First-principles data

[GGA-PBEsol] tetragonal Cr2B, copper dissolved at low concentration: Cu solution enthalpy = 1.41 eV, solution energy of Cu referenced to its chemical potential at saturation = 1.41 eV, ΔV_rel(Cu) = 0.5 Å^3, enthalpy of solution at saturation relative to that from the pure element = 0.00 eV
[r²SCAN] Bi8In3IrTa3SbO28 (P1), (100) surface (remark: perhaps lowered by a distortion): γ_surf = 0.9 J/m²
[r²SCAN] Al4InP5 (Cmc21): B0 = 86 GPa
[r²SCAN+rVV10] Ru2MgCa3NaSi2 (P4/nmm): average volume per atom = 25 A^3/atom
[r²SCAN] La2Rh (Pnma): shear modulus = 13 GPa, E-modulus = 35 GPa
[r²SCAN] Al7GaAg4Na4O16 (P1), (011)-oriented surface (remark: may be polar): γ_surf = 1.1 J/m²
[r²SCAN] hexagonal Gd2O3: average volume per atom = 14 A^3/atom [experiment: Gd2O3 (Ia-3): volume 15.70 Å³/atom (diffraction)]
[HSE] Al7InMn3PbTe16 (P1): net spin moment = 0.0 μB per atom